[r²SCAN] Ga3AlN4 in C2/m, No. 12: ρ = 6.642 g/cm³, mean nearest-neighbour distance = 2.062 Å, a = 9.345 Å, lattice parameter b = 4.177 Å, c = 8.366 Å, conventional unit cell angle β = 116.5 °
[r2SCAN+D4] zinc-blende indium(III) nitride: K0 = 141 GPa; vs experiment: InN (wurtzite, P63mc): bulk modulus = 144 GPa (X-ray diffraction)
[AM05] cubic lead hafnate in Pm-3m, No. 221: volume per atom = 13.8 Å^3/atom; vs experiment: PbHfO3 (Pbam): volume = 13.97 Å³/atom (diffraction)
[HSE06] Cs3Cl2Br in Immm, No. 71, -1.2% uniaxial strain along [100]: calculated bandgap energy = 5.79 eV
[LDA] PbTiO2Se in P4/mmm, No. 123, on the lattice of PbTiO2S (remark: doubtful): DOS within ~0.2 eV of EF = 0.101 states/eV per atom
[rVV10] Si2CGe in Cm, No. 8: shortest bond length from Si to its first coordination sphere = 1.782 Å, first-shell Si bond distance (max.) = 2.507 Å
[PET-OMat-S (machine-learned potential)] In3GaAl2N6 in P3m1, No. 156, +0.8% uniaxial strain along [11-20]: volume per atom = 13.5 Å^3/atom
[PET-OMAD-S+D3(BJ) (machine-learned potential)] SI in Aea2, No. 41: volume per atom = 27.6 Å^3/atom
[PET-OMat-S (machine-learned potential)] WMoO6 in P4mm, -1.6% biaxial strain in the (001) plane: volume per atom = 14.1 Å^3/atom
[PBE] Ba2ZrHfO6 in P4/mmm, No. 123: volume per atom = 15.0 Å^3/atom
[PBE] OsFe3B4 in Pm, No. 6, -1% biaxial strain in the (001) plane: DOS within ~0.2 eV of EF = 0.687 states/eV per atom, spin polarization around the Fermi energy = -57.20 %, max. atomic spin moment ms = 1.604 Bohr magnetons, E(ε) − E(0) = 2.090 meV per atom, average in-plane normal stress (+ tensile, − compressive) = -3.920 GPa
[RPBE] TiWGe2 in Pmm2, No. 25: calculated bandgap energy = 0.00 eV